First-principles data

Q: What does SCAN give for B$_4$AlSbP$_2$As$_2$ (No. 44) (remark: doubtful: it includes the strain energy of another functional's geometry)?
A: The mixing energy relative to B$_4$AlP$_3$As$_2$ and B$_4$AlSb$_3$As$_2$ in the Imm2 structure is 18.65 meV per atom.

Task: estimate the SOGGA11 result for BaSrCuAsO (Pm).
Answer: directionally averaged hole effective mass (harmonic mean) 0.354 m₀ and mixing energy relative to Ba$_2$CuAsO and Sr$_2$CuAsO in the P21/m structure 6.635 meV per atom

Q: What does PBEsol give for Al-site Cd (8-fold site) in MnFe$_4$Al$_3$ (No. 123) (1 in 12)?
A: The maximum local spin moment is 1.737 μB.

Q: What does MS-B86bl give for LaRhAsF (P4/nmm) (remark: doubtful: the average over energy may be far from the value at the Fermi level itself, and can even change the other way)?
A: The electronic density of states near the Fermi level (within about 0.2 eV) is 0.358 states/eV per atom.

Q: What does LDA give for the (1 0 1) Zr$_3$Ti$_2$Ag surface (No. 123) (11.9 Å film)?
A: The electronic density of states near the Fermi level (within about 0.2 eV) is 1.198 states/eV per atom.

Task: estimate the r2SCAN+SOC result for the (100) surface of MgTaGe (P4/nmm) (11.9 Å film).
Answer: specific surface energy 1.76 J/m²

Task: estimate the rVV10 result for a neutral Te-on-Se antisite in TeSe$_2$ (No. 5) (24-atom cell, Te-rich).
Answer: E$_f$ 0.06 eV

Task: estimate the r2SCAN+D3(BJ)-ATM result for neutral N at an interstitial site in Ti$_2$ZnO (No. 11) (32-atom cell).
Answer: electronic density of states near the Fermi level (within about 0.4 eV) 0.610 states/eV per atom

Q: What does DSH give for vanadium-site Sc in CaV$_2$O$_5$ (No. 59) (1 in 8) (remark: doubtful: the result may owe much to the strain of another method's geometry)?
A: The computed widest gap in the density of states around E$_F$ is 2.703 eV and the computed electronic gap between occupied and empty levels is 2.703 eV.

Task: estimate the rev-vdW-DF2 result for SiGeS2Se2 (P21).
Answer: mixing energy relative to SiSSe and GeSSe in the P21/c structure -0.299 meV per atom

Task: estimate the r2SCAN+SOC result for N-site Si (site 3 of 3) in Ga$_8$N$_3$P$_3$Sb$_2$ (No. 1) (1 in 6).
Answer: electronic density of states near the Fermi level (within about 0.4 eV) 0.102 states/eV per atom

Q: What does PBEsol give for the (100) surface of LaPtPdAl2 (P4/nmm) (4.4 Å film)?
A: The vacuum work function is 3.05 eV.

Task: estimate the r2SCAN result for a neutral vacant In site (site 3 of 3) in ordered In$_{0.5}$Al$_{0.5}$P (No. 25) (24-atom cell) (remark: doubtful).
Answer: total spin magnetic moment of the cell 2.948 μB and maximum local spin moment 0.293 μB

Task: estimate the OFR2 result for Ta-site Zr in TaW$_7$ (No. 200) (1 in 8) (remark: doubtful: it includes the strain energy of another functional's geometry).
Answer: ΔE$_{sub}$ 1.11 eV

Task: estimate the PBEsol+SOC result for β-RbCrCl3 (C2/m) (remark: not the ground state).
Answer: maximum local spin moment 3.632 μB and maximum magnitude of the site-projected orbital moment 0.039 μB

Q: What does LDA give for the (101) surface of Ag2HgI4 (I-42m) (17.0 Å film)?
A: The computed bandgap is 1.46 eV.
Experimentally, Ag2HgI4 (I-4) has a band gap of 2.45 eV (nanostructure, diffuse reflectance).